Calculated properties

Calculations on tetragonal HfZr2Zn3 (space group P4/mmm) with r2SCAN yield a volume of 18 Å³ per atom. As measured, ZnGeN2 (Pna21) has a volume of 11.40 Å³/atom (diffraction). With PBEsol, we obtain for orthorhombic ZnGeN2 (space group Pna21) a volume of 11 Å³ per atom. With MACE-MPA-0 (machine-learned potential), we obtain for hexagonal ScCoGe (space group P-62m) a volume of 15 Å³ per atom. With r2SCAN, we obtain for cubic VMo (space group Fd-3m) a volume of 14 Å³ per atom. With PBEsol, we obtain for Ni5Cu4 (space group I4/mmm) a volume of 11 Å³ per atom. Calculations on trigonal HgBi2 (space group P-3m1) with r2SCAN+D4 yield a volume of 33 Å³ per atom. With PBEsol, we obtain for orthorhombic Y2Ga6As7N (space group Amm2) a volume of 21 Å³ per atom. Calculations on tetragonal BeAg2SnSe4 (space group I-42m) with r2SCAN yield a volume of 24 Å³ per atom. Calculations on tetragonal Mg3Sc4Hf (space group P4/mmm) with PBEsol yield a volume of 23 Å³ per atom. With PET-OMat-S (machine-learned potential), we obtain for tetragonal CaNi4Si2 (space group I4/mcm) a volume of 14 Å³ per atom. With r2SCAN, we obtain for monoclinic Ti2Fe3Pt4 (space group C2/m) a volume of 14 Å³ per atom. Calculations on double perovskite Ba2ScTaO6 with MACE-MPA-0 (machine-learned potential) yield a volume of 14 Å³ per atom. With MACE-MPA-0 (machine-learned potential), we obtain for triclinic K2Y2Si2SeS7 (space group P1) a volume of 26 Å³ per atom. With r2SCAN, we obtain for orthorhombic SnPb3Se2Te2 (space group Imm2) a volume of 32 Å³ per atom. With PET-MAD-S 1.6+D3(BJ) (machine-learned potential), we obtain for monoclinic Al2Se5 (space group Cc) a volume of 25 Å³ per atom. With MACE-MPA-0 (machine-learned potential), we obtain for tetragonal BaSrSn2N4 (space group I-4) a volume of 18 Å³ per atom. With SevenNet-0 (machine-learned potential), we obtain for orthorhombic ordered AlSb0.75P0.25 (space group Imma) a volume of 29 Å³ per atom. Calculations on tetragonal CrBr2 (space group P42/mnm) with r2SCAN+rVV10 yield a volume of 27 Å³ per atom. Calculations on MgCd2Se2Te (space group P3m1) with PBEsol yield a volume of 29 Å³ per atom. With r2SCAN+D3(BJ), we obtain for monoclinic ordered Sc2Se1.5Te1.5 (space group C2/m) a volume of 27 Å³ per atom. With PBEsol, we obtain for monoclinic Cd3HgBeSTe4 (space group Pm) a volume of 30 Å³ per atom. Calculations on orthorhombic Al2In2SbTe3 (space group Imm2) with r2SCAN yield a volume of 27 Å³ per atom. With SCAN, we obtain for rhombohedral Cu3VSTe3 (space group R3m) a volume of 23 Å³ per atom. With r2SCAN, we obtain for Ta2Re4W (space group C2/m) a volume of 16 Å³ per atom.